{"compound": "Pb4S3Se", "space_group": "P4/mmm", "system": "N substituting for S (site 1 of 2), 1 in 12", "method": "GGA-PBEsol", "ΔE_sub [eV]": 3.34}
{"compound": "Sc2In3AlN6", "system": "(010)-oriented film, about 10 Å thick (on the ordered crystal's own axes)", "method": "HSE03", "CBM depth below vacuum [eV]": 3.26}
{"compound": "HfSnGe2Si2N8", "space_group": "Pm, #6", "method": "HSE06@PBE", "calculated VBM–CBM gap [eV]": 2.98}
{"compound": "Y2LuScO6", "space_group": "R3, #146", "method": "GGA-PBE", "calculated maximum gap around the Fermi energy [eV]": 4.631, "calculated energy separation between the highest filled and lowest empty states [eV]": 4.631}
{"compound": "ordered Ge0.125Si0.875", "space_group": "R3, #146", "system": "Sb_{Ge}, 1 in 4", "method": "revPBE", "remark": "doubtful", "average DOS within approximately ±0.4 eV of the Fermi level [states/eV per atom]": 0.184}
{"compound": "trigonal Se", "space_group": "P3121", "system": "As substituting for Se, 1 in 27", "method": "r2SCAN+D3(BJ)", "ΔE_sub [eV]": 0.52}
{"compound": "WSSe", "space_group": "P-3m1, #164", "system": "freestanding sheet, 1 layer", "method": "HSE06@PBE", "calculated VBM–CBM gap [eV]": 2.28, "measured": "WSSe (P3m1): optical gap 1.89 eV (film, 1 layer, 4 K, reflectance contrast and photoluminescence)"}
{"compound": "ordered Mg0.5Hg0.5S", "space_group": "R3m, #160", "system": "(11-20) slab, 8.3 Å film", "method": "HSE06@PBE", "calculated smallest direct gap [eV]": 2.580}
{"compound": "ordered W0.75Mo0.25O3", "space_group": "P4, #75", "system": "N_{O} (site 6 of 6), 4.17% N", "method": "GGA-PBE", "net spin magnetisation per cell [μB]": 1, "largest single-site spin moment (m_max) [μB]": 0.695}
{"compound": "NbWSi4", "space_group": "Cmmm, #65", "system": "(010) slab, 16.1 Å film", "method": "GGA-PBE", "average nearest-neighbor distance ⟨dNN⟩ [angstrom]": 2.591, "film thickness (nucleus to nucleus) [angstrom]": 14.42, "smallest interatomic separation [angstrom]": 2.533}
{"compound": "Bi3SbS2TeSe3", "space_group": "Cm", "system": "sheet, 2 layers", "method": "PBEsol+D3", "remark": "doubtful", "CBM depth below vacuum [eV]": 5.43}
{"compound": "ReRuB4", "space_group": "P-6m2, #187", "system": "Cu_{Ru}, 1 in 4", "method": "r²SCAN", "lattice parameter a [angstrom]": 2.908, "unit cell dimension c [angstrom]": 7.340, "average nearest-neighbor distance at the 8-coordinate dopant site [angstrom]": 2.217, "change in cell volume per atom [%]": -0.291}
{"compound": "MoSiC2", "space_group": "P3m1, #156", "system": "As_{C} (next to 4 Mo), 1 in 16", "method": "DFT-LDA", "average DOS within approximately ±0.4 eV of the Fermi level [states/eV per atom]": 0.387}
{"compound": "WHfO4", "space_group": "Pmmm", "method": "PET-OMAD-S (machine-learned potential)", "cell volume per atom [Å³/atom]": 11.8}
{"compound": "CdI2-type hafnium(IV) sulfide", "system": "freestanding sheet, 1 layer", "method": "PBE0@PBE", "CBM depth below vacuum [eV]": 4.44}
{"compound": "paraguanajuatite (dibismuth triselenide)", "system": "freestanding sheet, 3 layers", "method": "PBEsol+D3", "CBM depth below vacuum [eV]": 5.17}
{"compound": "rock-salt caesium fluoride", "system": "(110) slab, 12.6 Å film", "method": "DFT-LDA", "CBM depth below vacuum [eV]": 0.98}
{"compound": "PdTeSe", "space_group": "P3m1", "method": "r²SCAN", "cell volume per atom [Å³/atom]": 22.5}
{"compound": "Ni2In3", "space_group": "P-3m1", "system": "Sn substituting for In (6-fold site), 1 in 18", "method": "DFT-LDA", "remark": "doubtful: it includes the strain energy of another functional's geometry", "ΔE_sub [eV]": 0.11}
{"compound": "BaPtP", "space_group": "P213", "system": "K substituting for Ba, 1 in 8", "method": "r²SCAN", "ΔE_sub [eV]": 1.39}
{"compound": "Ta3SiC4", "space_group": "P-43m, #215", "system": "neutral V_{Ta}, 32-atom cell, from the pure elements", "method": "SevenNet-0 (machine-learned potential)", "E_form [eV]": 4.59}
{"compound": "CdZnSSe", "space_group": "R3m, #160", "method": "GGA-PBEsol", "calculated maximum gap around the Fermi energy [eV]": 1.065, "calculated energy separation between the highest filled and lowest empty states [eV]": 1.065, "measured": "Cd0.5Zn0.5S0.5Se0.5 (wurtzite, P63mc): band gap 2.45 eV (film, 300 K, optical transmission)"}
{"compound": "disilver monofluoride", "space_group": "P-3m1, #164", "system": "N_{F}, 1 in 9", "method": "WC", "remark": "doubtful: it includes the strain energy of another functional's geometry", "ΔE_sub [eV]": 5.20}
{"compound": "1T-cobalt ditelluride", "system": "freestanding sheet, 1 layer", "method": "LDA (VWN)", "average DOS within approximately ±0.2 eV of the Fermi level [states/eV per atom]": 0.649}